We ran DFT-PBE on Ta₄Ni₄OsB₂ in Cmmm and found that its volume is 12.7 Å³/atom.
We ran r2SCAN+U on MnFe₂O₄ (manganese ferrite) in I2₁2₁2₁ and found that its volume is 11.1 Å³/atom. When MnFe2O4 (Fd-3m) is measured, the volume is 10.96 Å³/atom (diffraction).
When Cs₂Na₂V₂F₁₁ in I4/mmm is calculated with the learned potential PET-OMATPES, at its own relaxed structure and not DFT's, the volume in a learned potential, at its own relaxed structure is 18.50 Å³ per atom, the formation energy in a learned potential, at its own relaxed structures is -3.103 eV per atom and the energy above rivals in a learned potential, at its own relaxed structures is 98 meV per atom.
We ran HSEsol on Zn₂GeTe₄ in I4̄ and found that its magnetic moment is 0.00 μB/atom.